DFT results

At the PBEsol level, α-BaSnP₂O₈ (uniaxial strain ε = +0.8% along [001]) shows an atomic volume of 14 A^3/atom. Measurements on unstrained BaSnP2O8 (C2/m) find a volume of 14.13 Å³/atom (293 K, diffraction). At the SevenNet-l3i5 (machine-learned potential) level, AgBaLaTeO6 in F-43m shows an atomic volume of 15 A^3/atom. According to rigid-ion Morse (force field), Zr3TiO8 in Pmm2 has an atomic volume of 11 A^3/atom. According to GFN1-xTB (tight binding), tetragonal In₂GaAlP₄ in I4̄ ((100) biaxial strain, ε = -2%) has an atomic volume of 23 A^3/atom. At the LDA level, hexagonal GaP in P6₃/mmc shows an atomic volume of 24 A^3/atom. Experiment gives GaP (F-43m) a volume of 20.24 Å³/atom (diffraction). At the PBE+D3(BJ) level, trigonal ReSSe in P3̄m1 shows an atomic volume of 18 A^3/atom. At the PBE level, rhombohedral PdCo₃GeSi₃ in R3 ((0001) biaxial strain, ε = +1%) shows an atomic volume of 12 A^3/atom. According to PBEsol, tetragonal Zn₂SSe in P4̄m2 ((100) biaxial strain, ε = +1.5%) has an atomic volume of 21 A^3/atom. According to PBE, rhombohedral Hf₅Al₂C₃ in R3̄m ((0001) biaxial strain, ε = -2.4%) has an atomic volume of 15 A^3/atom. According to PBE, rhombohedral SrHfNi₂Sb₂ in R3m has an atomic volume of 22 A^3/atom. According to MACE-MPA-0 (machine-learned potential), rhombohedral CuZnSn₂O₆ in R3 (external pressure of 8 GPa) has an atomic volume of 11 A^3/atom. According to r2SCAN, tetragonal Sr₂BiTaO₆ in P4/mmm has an atomic volume of 15 A^3/atom. According to PBEsol, tetragonal CaHg₂Sb₂ in I4/mmm (remark: doubtful) has an atomic volume of 28 A^3/atom. According to PBE+D3(BJ), HfZrCl8 in P-1 (-2.4% biaxial strain in the (100) plane) has an atomic volume of 27 A^3/atom. According to MACE-MPA-0 (machine-learned potential), trigonal NaVS₂ in P3̄m1 has an atomic volume of 18 A^3/atom. As measured, NaVS2 (R3m) has a volume of 16.98 Å³/atom (diffraction). According to EAM (force field), orthorhombic Co₃Ag in Pmmm ((001) biaxial strain, ε = -1.5%) has an atomic volume of 13 A^3/atom. At the rev-vdW-DF2 level, tetradymite-type Sb₂SeTe₂ shows an atomic volume of 31 A^3/atom. When Sb2SeTe2 (R-3m) is measured, the volume is 30.32 Å³/atom (302 K, diffraction). According to PBE, ilmenite-type LiNbO3 in R-3 (-2.4% biaxial strain in the (0001) plane) has an atomic volume of 11 A^3/atom. As measured, unstrained LiNbO3 (R-3) has a volume of 11.26 Å³/atom (diffraction). At the PBEsol level, Hf2Zr2NbO10 in R-3m shows an atomic volume of 11 A^3/atom. At the PBE+D3(BJ) level, trigonal PtSn₂S₆ in P3̄m1 shows an atomic volume of 21 A^3/atom. According to r2SCAN, B1 AgCl ((111) biaxial strain, ε = +0.8%) has an atomic volume of 21 A^3/atom. Experimentally, unstrained AgCl (Fm-3m) has a volume of 21.33 Å³/atom (diffraction). According to PET-MAD-S 1.6 (machine-learned potential), orthorhombic AgBiF₄ in Cmmm has an atomic volume of 18 A^3/atom. At the PET-OMat-S (machine-learned potential) level, monoclinic NbW₄ in C2/m shows an atomic volume of 17 A^3/atom. At the PBEsol level, cubic Mg₃ZnO₄ in Pm3̄m shows an atomic volume of 9 A^3/atom.